Simulation summary

Within r²SCAN, SrSi2-type barium disilicide is found to have a volume per atom of 25.5 Å³ per atom. Measurements on BaSi2 (P-3m1) find a volume of 25.20 Å³/atom (diffraction).

Within r²SCANh, AgInTe2O8 (C2/m) (+3% biaxial strain in the (001) plane) (remark: doubtful: it relaxed to a cell whose proportions differ from the given one's by over 8%) is found to have a volume per atom of 16.3 Å³ per atom.

tetragonal GaAl2BN4 (I-42m, No. 121) (under 9 GPa pressure) was studied in r²SCAN, where its volume per atom equals 9.0 Å³ per atom.

CaAuInGa (C2/m) (at 1.5 GPa) was studied in HSE, where its volume per atom equals 21.3 Å³ per atom.

Within rSCAN, cubic TiRuCoGa (F-43m, No. 216) (under 8 GPa pressure) is found to have a volume per atom of 12.5 Å³ per atom.

monoclinic ordered Sn0.5Si0.5PbO4 (C2/m, No. 12) was studied in GGA-PBEsol, where its volume per atom equals 11.9 Å³ per atom.

rhombohedral In4Al3As2Sb5 (R3m, No. 160) (uniaxial strain ∥ [0001]: +1%) was studied in HSE, where its volume per atom equals 30.8 Å³ per atom.

monoclinic ordered Ba0.5Sr0.5ScTe3 (Cm, No. 8) was studied in GGA-PBEsol, where its volume per atom equals 35.6 Å³ per atom.

NaLi3Sr2Se4 (Cm) was studied in GGA-PBEsol, where its volume per atom equals 23.8 Å³ per atom.

orthorhombic MgAgAsO4 (Cmcm, No. 63) was studied in r²SCAN+D3(BJ)-ATM, where its volume per atom equals 11.9 Å³ per atom.

Within PET-OMat-S+D3(BJ) (machine-learned potential), orthorhombic Na2AgCl3 (Immm, No. 71) is found to have a volume per atom of 21.4 Å³ per atom.

monoclinic HgTeSeS (C2/m, No. 12) was studied in rVV10, where its volume per atom equals 27.4 Å³ per atom.

tetragonal MgTiGa2 (P4/mmm, No. 123) (uniaxial strain ∥ [001]: -0.8%) was studied in MS2, where its volume per atom equals 16.1 Å³ per atom.

Within r²SCAN, orthorhombic Hf2PtPd (Cmmm, No. 65) is found to have a volume per atom of 18.0 Å³ per atom.

Within HISS, tetragonal CaZr2Ir2 (I4/mmm, No. 139) is found to have a volume per atom of 22.3 Å³ per atom.

tetragonal FeIr3 (P4/mmm, No. 123) (+1.2% (110) biaxial strain) was studied in TM, where its volume per atom equals 13.7 Å³ per atom.

Within GGA-PBEsol, In4GaPAs4 (R3m) is found to have a volume per atom of 26.5 Å³ per atom.

stishovite (silica) was studied in r²SCAN, where its volume per atom equals 7.8 Å³ per atom. When SiO2 (P42/mnm) is measured, the volume is 7.79 Å³/atom (diffraction).

Within GGA-PBEsol, tetragonal Cs3Au2Br (P4/mmm, No. 123) is found to have a volume per atom of 37.1 Å³ per atom.

Within r²SCAN, rhombohedral SrAlGaB2O7 (R3, No. 146) is found to have a volume per atom of 14.3 Å³ per atom.

monoclinic Sn6SiGe5 (Cm, No. 8) was studied in HSE, where its volume per atom equals 28.3 Å³ per atom.

Ba3SnN (Pm-3m) was studied in optB88-vdW, where its volume per atom equals 34.4 Å³ per atom.

tetragonal Ga2PN (P4/mmm, No. 123) (+2.4% (001) biaxial strain) was studied in OFR2, where its volume per atom equals 13.7 Å³ per atom.

orthorhombic CuNi3 (Fmmm, No. 69) was studied in MS0, where its volume per atom equals 10.6 Å³ per atom.

Within PET-MAD-S 1.6+D3(BJ) (machine-learned potential), triclinic CdGaAlSSe3 (P1, No. 1) is found to have a volume per atom of 24.7 Å³ per atom.

Within GGA-PBEsol, HgCdSe2 (Pmc21) is found to have a volume per atom of 28.5 Å³ per atom.

Within r²SCAN+SOC, monoclinic TaVGe2Si2 (C2/m, No. 12) is found to have a volume per atom of 14.5 Å³ per atom.

cubic antiperovskite Ca3PbO was studied in r²SCAN, where its volume per atom equals 22.6 Å³ per atom. Experiment gives it a volume of 22.77 Å³/atom (diffraction).

Within r²SCAN, monoclinic Na2In3Br5 (C2/m, No. 12) is found to have a volume per atom of 32.1 Å³ per atom.

cubic KCdIrH6 (F-43m, No. 216) was studied in PET-MAD-S 1.6 (machine-learned potential), where its volume per atom equals 10.8 Å³ per atom.

Within GGA-PBEsol, Ni4Au (R-3m) (at 4 GPa) is found to have a volume per atom of 11.8 Å³ per atom.

orthorhombic ZnSbI (Cmcm, No. 63) was studied in HSE06+D3(BJ), where its volume per atom equals 32.4 Å³ per atom.